Calculated properties

According to PBE+D3(BJ), trigonal MoW2VS8 in P3m1 (at 1 GPa) has a V/N of 16.8 Å³/atom.

At the PBEsol level, cubic ZrBaO3 (-0.8% uniaxial strain along [110]) shows a V/N of 14.7 Å³/atom. Measurements on unstrained ZrBaO3 (Pm-3m) find a volume of 14.73 Å³/atom (diffraction).

According to PBEsol, orthorhombic Ti2PbBaO6 in Amm2 (-1.6% uniaxial strain along [001]) has a V/N of 12.5 Å³/atom.

At the PET-OMat-S (machine-learned potential) level, tetragonal AlIn2SbAs2 in I-4m2 shows a V/N of 29.5 Å³/atom.